DFT results

Calculations on MoSi2-type Hf₂Cu (space group No. 139) with GGA-PBEsol yield an average DOS within approximately ±0.2 eV of the Fermi level of 0.498 states/eV per atom and a mean carrier speed at the Fermi energy of 4.097 10⁵ m/s. With GGA-PBEsol, we obtain for In₂GaSb₃ (space group No. 156) (+1% biaxial strain in the (0001) plane) an a-axis length of 4.562 Å, a c of 11.01 Å, a mass per unit volume of 5.560 g/cm³, a nearest-neighbor distance averaged over all atoms of 2.746 Å, a distance from antimony to the closest atom in its first coordination shell of 2.655 Å and a distance from Sb to its farthest first-shell neighbor of 2.825 Å. Calculations on Pb₅SnS₄Se₂ (space group No. 12) (+1.5% uniaxial strain along [010]) with GGA-PBE yield an energy relative to the unstrained structure of 1.108 meV atom⁻¹ and an applied uniaxial stress (σ > 0 for tension) of 0.881 GPa. Calculations on PdCoOTe (space group No. 160) with GGA-PBEsol yield a total magnetic moment per atom of 0.6 μ_B/atom. With PBE+D3, we obtain for a sheet of In2S3 a mean in-plane stiffness (2D Young's modulus) of 84.46 N/m. With SevenNet-l3i5 (machine-learned potential), we obtain for Cr2HfZrN4 (space group Cmmm) (-4.5% biaxial strain in the (001) plane, other dimensions held) an energy relative to the unstrained structure of 85.03 meV atom⁻¹ and a mean in-plane stress (negative in compression) of -31.06 GPa. With GGA-PBEsol, we obtain for a sheet of MoSe2 a computed minimum direct energy gap of 1.425 eV. With GGA-PBE, we obtain for HfTa₂Nb₂C₅ (space group No. 44) (+1% biaxial strain in the (001) plane) a computed bandgap of 0.0 eV. With GGA-PBEsol, we obtain for ZnSnO₃ (space group No. 12) (+1% uniaxial strain along [010]) a computed bandgap of 0.7 eV. As measured, unstrained ZnSnO3 (R-3) has a band gap of 3.7 eV (powder, optical absorption). Calculations on In2SeS (space group P3m1) (at 4.5 GPa) with PBE0 yield a computed bandgap of 2.1 eV. Calculations on Hf4CN2 (space group Cccm) with PET-OMat-S (machine-learned potential) yield a ΔHf of -1.4 eV per atom. With MACE-MPA-0 (machine-learned potential), we obtain for FeNi₂TeO₆ (space group No. 146) a lowest zone-centre optic mode frequency (negative when imaginary) of 146.4 cm^-1.